Within PBEsol, ordered ZrGe0.75Sn0.25 in P3m1 (-1.2% biaxial strain in the (0001) plane) is found to have an a-axis length of 3.526 Å, a unit-cell edge length c of 15.69 Å, a density ρ of 6.898 g/cc, an average nearest-neighbour interatomic distance of 2.696 Å, a shortest Zr–neighbor distance in the first coordination shell of 2.739 Å and a d_max from Zr to its first coordination shell of 3.526 Å.
zinc telluride (ZnTe) (-1% biaxial strain in the (111) plane) was studied in PBE, where its a-axis length equals 6.151 Å, its density ρ equals 5.508 g/cc, its average nearest-neighbour interatomic distance equals 2.660 Å, its shortest Zn–neighbor distance in the first coordination shell equals 2.660 Å, its d_max from Zn to its first coordination shell equals 2.673 Å and its ε_⊥ (normal to the (111) plane) equals 0.586 %. As measured, unstrained ZnTe (F-43m) has a = 6.101 Å (powder, X-ray diffraction). As measured, unstrained ZnTe (cubic, F-43m) has a density of 5.51 g/cm³ (298 K).
Within PBEsol, platinum nickel silicide (Pt3NiSi4) in Pm is found to have an a-axis length of 5.461 Å, a b-axis lattice constant of 3.527 Å, a unit-cell edge length c of 5.877 Å, a density ρ of 11.10 g/cc, an average nearest-neighbour interatomic distance of 2.371 Å and a conventional unit cell angle β of 90.23 deg.
Within PBEsol, ordered Si0.5Ge0.2Sn0.3 in R3m (at 1.5 GPa) is found to have an a-axis length of 4.049 Å, a unit-cell edge length c of 50.39 Å, a density ρ of 4.468 g/cc, an average nearest-neighbour interatomic distance of 2.444 Å, a shortest Ge–neighbor distance in the first coordination shell of 2.440 Å and a d_max from Ge to its first coordination shell of 2.627 Å.
gallium antimonide (GaSb) was studied in PBE, where its a-axis length equals 6.214 Å, its density ρ equals 5.302 g/cc and its average nearest-neighbour interatomic distance equals 2.691 Å. As measured, it has a = 6.096 Å (zincblende, 298 K) and a density of 5.613 g/cm³ (300 K).
Fe5SbO8 in C2 was studied in PBE+U, where its a-axis length equals 10.61 Å, its b-axis lattice constant equals 6.151 Å, its unit-cell edge length c equals 6.230 Å and its conventional unit cell angle β equals 123.9 deg.
elpasolite Cs2LiLaCl6 (at 4 GPa) was studied in PBE, where its a-axis length equals 10.33 Å, its density ρ equals 3.767 g/cc, its average nearest-neighbour interatomic distance equals 2.715 Å, its shortest La–neighbor distance in the first coordination shell equals 2.716 Å, its d_max from La to its first coordination shell equals 2.716 Å and its relative volume change equals -13.74 %. Experimentally, Cs2LiLaCl6 (elpasolite (cubic K2NaAlF6 type), Fm-3m) at ambient pressure has a = 10.724 Å (powder X-ray diffraction). Experimentally, Cs2LiLaCl6 (elpasolite, Fm-3m) has a density of 3.3 g/cm³ (single crystal, Ce-doped).
Within PBE+D3(BJ), FePSe3 in R-3 (-1.2% biaxial strain in the (0001) plane) (remark: doubtful) is found to have an a-axis length of 6.086 Å, a unit-cell edge length c of 17.43 Å, a density ρ of 5.769 g/cc, an average nearest-neighbour interatomic distance of 2.294 Å, a shortest P–neighbor distance in the first coordination shell of 2.162 Å and a d_max from P to its first coordination shell of 2.311 Å.
Within PBE+D3(BJ), lithium gold iodide (LiAuI4) in P2_1/c is found to have an a-axis length of 7.056 Å, a b-axis lattice constant of 4.263 Å, a unit-cell edge length c of 14.29 Å, a density ρ of 6.167 g/cc, an average nearest-neighbour interatomic distance of 2.714 Å and a conventional unit cell angle β of 117.0 deg. Measurements on it find a = 7.1, b = 4.339 Å (diffraction, on the paper's own axes).
ordered Ga0.5Al0.5N in Pmn2_1 (-3% biaxial strain in the (100) plane) was studied in PBEsol, where its a-axis length equals 3.218 Å, its b-axis lattice constant equals 5.286 Å, its unit-cell edge length c equals 4.940 Å, its density ρ equals 4.930 g/cc, its average nearest-neighbour interatomic distance equals 1.878 Å and its shortest N–neighbor distance in the first coordination shell equals 1.858 Å.
Within PBEsol, Si2GeO6 in C222 (+1.2% biaxial strain in the (100) plane) is found to have an a-axis length of 5.111 Å, a b-axis lattice constant of 9.192 Å, a unit-cell edge length c of 5.763 Å, a density ρ of 2.757 g/cc, an average nearest-neighbour interatomic distance of 1.643 Å and a shortest O–neighbor distance in the first coordination shell of 1.625 Å.
Sn4Ge3Si5 in Cm was studied in LDA, where its a-axis length equals 11.37 Å, its b-axis lattice constant equals 4.104 Å, its unit-cell edge length c equals 13.70 Å, its density ρ equals 4.331 g/cc, its average nearest-neighbour interatomic distance equals 2.429 Å and its conventional unit cell angle β equals 90.51 deg.
Within PBEsol, Pt3IrGeSi3 in Pm (at 16 GPa) is found to have an a-axis length of 5.411 Å, a b-axis lattice constant of 3.521 Å, a unit-cell edge length c of 5.879 Å, a density ρ of 13.85 g/cc, an average nearest-neighbour interatomic distance of 2.389 Å and an average of the 6 shortest interatomic distances from the Ir site of 2.432 Å.
Within PBE, Sr2RuO2S2 in Imm2 (+0.5% uniaxial strain along [001]) is found to have an a-axis length of 3.870 Å, a b-axis lattice constant of 4.611 Å, a unit-cell edge length c of 14.59 Å, a density ρ of 4.752 g/cc, an average nearest-neighbour interatomic distance of 2.321 Å and a shortest O–neighbor distance in the first coordination shell of 1.935 Å.
Fe2Co4InAl intermetallic in R-3m (+2.4% biaxial strain in the (0001) plane) was studied in PBEsol, where its a-axis length equals 4.157 Å, its unit-cell edge length c equals 19.78 Å, its density ρ equals 8.236 g/cc, its average nearest-neighbour interatomic distance equals 2.393 Å, its shortest Co–neighbor distance in the first coordination shell equals 2.357 Å and its d_max from Co to its first coordination shell equals 3.011 Å.
Within r²SCAN, hafnium zirconium titanium oxide (Hf2ZrTiO8) in R3m is found to have an a-axis length of 3.555 Å, a unit-cell edge length c of 34.36 Å, a density ρ of 8.267 g/cc and an average nearest-neighbour interatomic distance of 2.131 Å.